DFT results

Pt2Ga3 [P-3m1], (01-11) surface; RPBE; non-dissociative O₂ adsorption energy with the RPBE functional: -0.47 eV
AuGa₃(NO₂)₄(NO₃)₁₆(010) surface [C2]; r2SCAN+rVV10 (remark: perhaps lowered by a distortion); surface energy γ: 0.2 J/m²
LiGaO2 [Pna21]; G₀W₀@r2SCAN; bandgap calculated with G0W0: 6.22 eV [expt.: band gap = 5.6 eV (powder, optical band gap)]
Mg2Sn2As3P [C2]; a fit to the RPA's screening (on r2SCAN's bands); screening wave vector: 1.14 Å⁻¹
ScPd₂Si [Pnma]; r2SCAN; mass per unit volume: 7.40 g cm⁻³; formation energy with respect to competing phases: -7 meV per atom; cohesive energy Ec: 5.18 eV atom⁻¹; DOS(EF): 0.41 per eV per atom
Te17Se12 [P1], (101) surface; r2SCAN+rVV10 (remark: may be polar); surface energy γ: 0.3 J/m²
TlAgSe [Pnma], neutral Ag-site vacancy (VAg); r2SCAN+rVV10; ΔM_tot per vacancy: 0.00 μ_B
MnP-type PdGe(101) surface [Pnma]; RPBE; surface energy γ: 0.9 J/m²
Fe₅Ni₆Ge(001) surface [Immm]; r2SCAN; surface energy γ: 2.2 J/m²
Zr₂SeS₂ [C2/m]; r2SCAN+rVV10; enthalpy of formation: -1.8 eV atom⁻¹
RuGa₃₁Sb₈As₂₄ [Cm]; r2SCAN+rVV10; enthalpy of formation: -0.3 eV atom⁻¹
YSb3Te6 [P21/m]; G0W0 with spin-orbit coupling; calculated bandgap energy: 0.6 eV